NaI (space group Fm-3m), (110) surface, 11.3 Å film by HSEsol → calculated band gap 4.15 eV [observed: bulk NaI (Fm-3m): band gap = 5.8 eV]
zinc-blende SiGe (space group F-43m) by DFT-HSE06 → calculated band gap 1.19 eV [observed: Si0.5Ge0.5 (alloy, amorphous): optical gap = 1.43 eV (film, hydrogenated a-Si,Ge:H, about 50 at.% Ge, magnetron sputtered, Tauc plot)]
Zr4CoAu (space group I422) by EAM (force field) → wavenumber of the lowest-lying optical phonon at the Brillouin zone centre (negative if imaginary) 63.44 1/cm
LiLa2TaO6 (space group P21/c, no. 14), (010) surface plane, t_film = 5.8 Å by DFT-PBEsol → surface formation energy 1.08 J/m^2
ZrFePdSi2 (space group I-4m2, no. 119), (100) surface plane, t_film = 7.7 Å by PBE+rVV10L (remark: doubtful) → vacuum work function 4.41 eV
Cd2P3Cl (space group C2/c, no. 15), (001) surface plane, t_film = 15.1 Å by SevenNet-l3i5+D3(BJ) (machine-learned potential) → surface formation energy 0.66 J/m^2
MgZnO2 (space group P4/mmm, no. 123) by DFT-HSE06 → calculated largest energy gap near the Fermi level 3.444 eV, calculated energy gap between occupied and unoccupied states 3.444 eV [observed: MgZnO2 (alloy, P63mc): band gap = 4.5 eV (film)]
Ga2AlAs3 (space group Cm), neutral As-on-Ga antisite, under -1% of biaxial strain in the (001) plane, 30-atom cell by DFT-PBEsol → calculated largest energy gap near the Fermi level 0.439 eV, calculated energy gap between occupied and unoccupied states 0.439 eV
Cu3Al4 (space group C2/m, no. 12), B incorporated on the Al sublattice (B_Al) (next to 5 Al and 7 Cu), on 1 of 20 sublattice sites by DFT-r2SCAN → density of states N(E) averaged over approximately EF ± 0.4 eV 0.305 states/eV per atom
Ga4P2AsSb (space group R3m, no. 160), Se incorporated on the As sublattice (Se_As), on 1 of 4 sublattice sites by DFT-PBEsol → a 4.033 Å, c 39.24 Å, avg. dopant–NN distance (4 neighbors) 2.555 Å, lattice volume change on a per-atom basis 1.203 %
PtGe4 (space group P4/nbm, no. 125), (101) surface plane, t_film = 7.6 Å by DFT-PBEsol → mean nearest-neighbour distance 2.516 Å, slab thickness d between the centres of the outermost atoms 6.272 Å, separation of the closest pair of atoms 2.468 Å
BiSbSeTe2 (space group P21/m, no. 11) by DFT-PBE (remark: doubtful: it includes the strain energy of another functional's geometry) → formation energy per atom -0.23 eV/atom